Simulation summary

Experiment gives LuTaO4 (P2/c) a volume of 11.92 Å³/atom (diffraction). With RPBE, we obtain for LuTaO$_{4}$ (space group P2$_{1}$) (compare: structure) a volume in RPBE of 11.90 Å³ per atom and a formation energy in RPBE of -2.949 eV per atom.
With r²SCAN, we obtain for Ba2FePtO6 (space group R-3m) a net magnetic moment of 0.00 μB/atom.
With r²SCAN, we obtain for Na2FeOsO6 (space group P21/c) a volume of 10.8 Å³/atom.
Calculations on Mn3Al4Cr2O12 (space group I41/amd) with r2SCAN+U yield a density of 4.43 g/cm³ and an energy above competing phases of 1 meV/atom.
With r2SCAN+U, we obtain for Sc$_{2}$VF$_{9}$ (space group Cmmm) a volume of 17.1 Å³/atom.
Calculations on Cs$_{2}$Tl$_{3}$Mg$_{2}$F$_{9}$ (space group I4/mmm) with r2SCAN+rVV10 yield a formation energy of -2.90 eV/atom.
With r²SCAN, we obtain for NaOsAsO$_{6}$ (space group P312) a largest atomic moment of 0.75 μB and a magnetisation of 0.00 T.
With r²SCAN, we obtain for LaCuO$_{3}$ (space group Imma) a net magnetic moment of 0.00 μB/atom.